First-principles data

Q: What does r2SCAN+rVV10 give for Bi3TeI [R3m]?
A: The volume per atom is 37.5 Å³/atom.

Q: What does r2SCAN+rVV10 give for TlCu2I3 [Cmcm]?
A: The volume per atom is 31.3 Å³/atom.

Task: estimate the r2SCAN+rVV10 result for Ta2CSb2 [P-3m1].
Answer: volume per atom 19.1 Å³/atom

Task: estimate the r2SCAN+rVV10 result for Ca3NH [P3m1].
Answer: volume per atom 20.4 Å³/atom

Task: estimate the DFT (PBEsol) result for NaCa4Be5Si5 [P-6m2].
Answer: volume per atom 18.6 Å³/atom

Task: estimate the HSE06 hybrid DFT result for Ga2GeSiS2 [P21/m].
Answer: volume per atom 23.5 Å³/atom

Q: What does r2SCAN meta-GGA give for Na3Li2Ir3N3 [P-62m]?
A: The volume per atom is 16.0 Å³/atom.

Task: estimate the r2SCAN meta-GGA result for YS2 [P4/nmm].
Answer: volume per atom 19.8 Å³/atom

Task: estimate the r2SCAN meta-GGA result for BaGe3 [P63/mmc].
Answer: volume per atom 26.1 Å³/atom

Q: What does r2SCAN meta-GGA give for AlB2P3O12 [C2]?
A: The volume per atom is 10.5 Å³/atom.

Task: estimate the r2SCAN+rVV10 result for Ga3AlSb4 [I-42m].
Answer: volume per atom 28.6 Å³/atom

Q: What does r2SCAN+rVV10 give for RbAu2 [Pmma]?
A: The volume per atom is 27.1 Å³/atom.

Q: What does r2SCAN meta-GGA give for CuGa2SbTe2 [I-4m2]?
A: The volume per atom is 27.9 Å³/atom.

Q: What does r2SCAN+rVV10 give for Li2GeTe2 [P-3m1]?
A: The volume per atom is 24.3 Å³/atom.

Q: What does r2SCAN+rVV10 give for Li5CuAs2 [P-6m2]?
A: The volume per atom is 15.1 Å³/atom.

Task: estimate the r2SCAN+rVV10 result for tritin tetraoxide [P21/c].
Answer: volume per atom 16.1 Å³/atom

As measured, UO2F2 (R-3m) has a volume of 16.03 Å³/atom (diffraction).
Q: What does r2SCAN+rVV10 give for uranyl difluoride [R-3m]?
A: The volume per atom is 15.3 Å³/atom.

Task: estimate the r2SCAN meta-GGA result for HgAsO3 [R3].
Answer: volume per atom 16.4 Å³/atom

Q: What does r2SCAN meta-GGA give for Mo3Mn [Pm-3n]?
A: The volume per atom is 15.0 Å³/atom.

Q: What does r2SCAN+rVV10 give for ScRu3Si2 [P6/mmm]?
A: The volume per atom is 15.3 Å³/atom.

When AuCd (Pm-3m) is measured, the volume is 18.30 Å³/atom (diffraction).
Q: What does r2SCAN meta-GGA give for AuCd [P-6m2]?
A: The volume per atom is 19.1 Å³/atom.

Task: estimate the HSE06 hybrid DFT result for beryllium diphosphide [I41/amd].
Answer: volume per atom 15.5 Å³/atom

Q: What does r2SCAN meta-GGA give for lithium magnesium germanate [P2/c]?
A: The volume per atom is 8.6 Å³/atom.

Measurements on PdBr2 (C2/c) find a volume of 27.39 Å³/atom (diffraction).
Q: What does r2SCAN+rVV10 give for palladium dibromide [C2/c]?
A: The volume per atom is 26.8 Å³/atom.